{"formula": "Ca3CdO4", "sg": "Cmmm", "case": "P at the O position (next to 5 Ca and 1 Cd), 1 out of 16", "xc": "PBEsol", "net spin moment of the cell [μB]": 0.998, "largest spin moment on one atom [μB]": 0.306}
{"formula": "AlGa3Mg2O8", "sg": "Cm", "case": "neutral antisite Mg on the Ga sublattice (4-fold site), 28-atom cell, chemical potentials of the pure elements", "xc": "PBE+D3", "remark": "doubtful: it includes the strain energy of another functional's geometry", "defect formation energy [eV]": 0.15}
{"formula": "rhombohedral Sb", "sg": "R-3m", "xc": "PBEsol", "volume [Å³ per atom]": 29.6, "observed": "volume 29.96 Å³/atom (4 K, diffraction)"}
{"formula": "spinel CdIn2O4", "case": "neutral Cd vacancy, 28 atoms per supercell", "xc": "r2SCAN+D4", "net spin moment of the cell [μB]": 2, "largest spin moment on one atom [μB]": 0.422}
{"formula": "GeO4Si(110)", "sg": "C222_1", "case": "15.0 Å slab", "xc": "PBEsol", "electron affinity [eV]": 4.09}
{"formula": "AsB", "sg": "P3m1", "case": "two-dimensional crystal, number of layers: 2", "xc": "PW91", "mean electron mass [electron masses]": 0.32}
{"formula": "Mg2GaVP4", "sg": "I-4", "case": "neutral V-on-Mg antisite (site 1 of 2), 32-atom cell, from the pure elements", "xc": "PBEsol", "defect formation energy [eV]": 1.35}
{"formula": "As2BiGa2In", "sg": "P3m1", "case": "Sn at the Bi position, 1 out of 4", "xc": "PET-OMat-S (machine-learned potential)", "substitution energy [eV]": -0.28}
{"formula": "Sc2SnO5", "case": "(001) film, about 10 Å thick (on the ordered crystal's own axes), with Se for the outermost O", "xc": "PBE", "electron affinity [eV]": 5.35}
{"formula": "LaScTa2O8", "sg": "C2", "xc": "LDA", "volume [Å³ per atom]": 11.9}
{"formula": "As6Ga5In", "sg": "Pmm2", "case": "neutral As vacancy (site 3 of 4), 24-atom cell, chemical potentials of the pure elements", "xc": "MACE-MPA-0 (machine-learned potential)", "defect formation energy [eV]": 2.23}
{"formula": "TiNbO4", "sg": "I-4m2", "case": "(100) surface, 3.9 Å film", "xc": "PET-OMat-S (machine-learned potential)", "surface energy [J/m²]": 0.52}
{"formula": "fluorite-type PtSn2", "sg": "Fm-3m", "xc": "PBE", "density of states within about 0.4 eV of the Fermi level [states/eV per atom]": 0.372}
{"formula": "PdNiGe2", "case": "(100) film, about 9 Å thick (on the ordered crystal's own axes), with Co for the outermost Ni", "xc": "PBEsol", "calculated band gap [eV]": 0.00}
{"formula": "C2GeSi5(11-20)", "sg": "R3m", "case": "4.9 Å slab", "xc": "PBE+D3(BJ)", "work function [eV]": 4.93}
{"formula": "BaO6SrTiZr", "sg": "F-43m", "xc": "rigid-ion Morse (force field)", "remark": "doubtful: the cell and its end members may not have kept one structure", "energy of mixing from BaSrTi2O6 and BaSrZr2O6 in the R3m structure [meV/atom]": -7.575}
{"formula": "alpha-BrHfN", "case": "neutral antisite N on the Br sublattice, 24 atoms per supercell", "xc": "PBE+D3(BJ)", "net spin moment of the cell [μB]": 2}
{"formula": "Ga2NP(11-20)", "sg": "R3m", "case": "3.6 Å slab", "xc": "PBE", "surface energy [J/m²]": 0.34}
{"formula": "Al3LuO6", "sg": "R3", "xc": "HSE06@PBE", "calculated widest gap near the Fermi level [eV]": 7.186, "calculated gap between filled and empty levels [eV]": 7.186}
{"formula": "NTiZr(010)", "sg": "Cmmm", "case": "15.4 Å slab", "xc": "PBE", "surface energy [J/m²]": 2.43}
{"formula": "Li3PS4(100)", "sg": "I-42m", "case": "5.5 Å slab", "xc": "PBEsol", "calculated band gap [eV]": 2.67}
{"formula": "CN2Ta3(010)", "sg": "Amm2", "case": "4.6 Å slab", "xc": "LDA", "density of states within about 0.2 eV of the Fermi level [states/eV per atom]": 1.063}
{"formula": "Ni(111)", "sg": "Fm-3m", "case": "4.0 Å slab", "xc": "PBEsol", "density of states within about 0.2 eV of the Fermi level [states/eV per atom]": 1.884, "spin polarisation near the Fermi level [%]": -81.13, "largest spin moment on one atom [μB]": 0.754}
{"formula": "IrCo2NiAl4", "sg": "Pmmm", "xc": "PBE", "remark": "doubtful: it includes the strain energy of another functional's geometry", "energy of formation [eV per atom]": -0.65}
{"formula": "MgO5Zn4", "sg": "R-3m", "case": "neutral Mg vacancy, 40 atoms per supercell", "xc": "AM05", "remark": "doubtful: the moment doesn't fit the electron count, so bands are partly filled on this k-mesh", "net spin moment of the cell [μB]": 1.89, "largest spin moment on one atom [μB]": 0.148}
{"formula": "Cd3S3Se2Zn2", "sg": "R3m", "xc": "PBEsol", "energy of formation [eV per atom]": -0.64}
{"formula": "CdHf4Pt", "case": "(100) thin film, t_film ≈ 12 Å, surface ∥ parent {001}_tet, Zr replacing the outermost Hf", "xc": "r²SCAN", "density of states within about 0.2 eV of the Fermi level [states/eV per atom]": 1.172}
{"formula": "FeS", "sg": "Pnma", "case": "(001) surface, 8.4 Å film", "xc": "optB86b-vdW", "remark": "doubtful", "work function [eV]": 5.36}
{"formula": "Ge2HfSi2Ti", "sg": "C2", "xc": "PBEsol", "lattice constant a [Å]": 5.000, "lattice constant b [Å]": 8.535, "lattice constant c [Å]": 5.065, "density [g/cm³]": 7.552, "mean distance to the nearest neighbour [Å]": 2.621, "β of the conventional cell [°]": 119.5}
{"formula": "rutile GeO2", "case": "neutral O vacancy, 24 atoms per supercell", "xc": "PBE", "mean outward shift of the defect site's first shell of neighbours [Å]": -0.036, "largest shift of a host atom [Å]": 0.101}
{"formula": "Ge3N8Si2Sn", "sg": "Pm", "case": "neutral N vacancy (site 5 of 8), 28-atom cell, chemical potentials of the pure elements", "xc": "PET-OMat-S (machine-learned potential)", "defect formation energy [eV]": 4.67}
{"formula": "GeSi", "sg": "P-3m1", "case": "P at the Ge position (site 2 of 3), 1 out of 24", "xc": "PBE", "lattice constant a [Å]": 3.954, "lattice constant c [Å]": 19.47, "mean distance from the doped site to its 4 nearest neighbours [Å]": 2.375, "change in volume per atom [%]": -0.488}